DFT results

Crystal; Space group; Case; measured; Theory; Atomic volume [Å³/atom]
K₂In₂Al₃F₁₃; C2/m, no. 12; -; -; r²SCAN+rVV10; 14
Ra₂GeO₄; Pnma, no. 62; -; -; r2SCAN; 18
AsOBr; C2; -; -; r²SCAN+rVV10; 24
Na₂BaSbH; P4/mmm, no. 123; -; -; r²SCAN+rVV10; 26
Ta₂WOs; P4/mmm, no. 123; -; -; r2SCAN; 16
PbBi₂O₄; C2/c, no. 15; -; -; PBE; 21
CaSnS₂; I4₁/amd, no. 141; -; -; r²SCAN+rVV10; 24
Re3Pd; P63/mmc; -; -; r2SCAN; 15
Ca₂AuGe; Fm3̄m, no. 225; -; -; r2SCAN; 24
CaPbO₂; P4/nmm, no. 129; -; -; r2SCAN; 16
TiNb₄Te₄; I4/m, no. 87; -; -; r2SCAN; 22
SrCaTi2O6; Pmn21; no spin; -; r2SCAN; 12
Cs₂KCoH₆; Fm3̄m, no. 225; -; -; r2SCAN; 16
La₃Pd₄; R3̄, no. 148; -; -; r2SCAN; 24
CaGeTe2; Fd-3m; -; -; r²SCAN+rVV10; 29
BaAuGe; P6₃/mmc, no. 194; -; -; r²SCAN+rVV10; 28
Tc₂H; P3̄1m, no. 162; -; -; r2SCAN; 10
Mo2N; P63/mmc; -; Mo2N (I41/amd): volume 11.76 Å³/atom (diffraction); PBEsol; 12
LiBi₂SbO₆; P2₁/c, no. 14; -; -; r2SCAN; 13
rutile-type silica; -; -; volume 7.77 Å³/atom (diffraction); r2SCAN; 8
Ca₂MgN₂; Cmc2₁, no. 36; -; -; r²SCAN+rVV10; 15
indium fluoride; R3̄c, no. 167; -; volume 15.19 Å³/atom (diffraction); r2SCAN; 15
Zr₇Sb; P6̄m2, no. 187; -; -; r²SCAN+rVV10; 23
Zr₂PCl₂; R3̄m, no. 166; -; -; optB86b-vdW; 21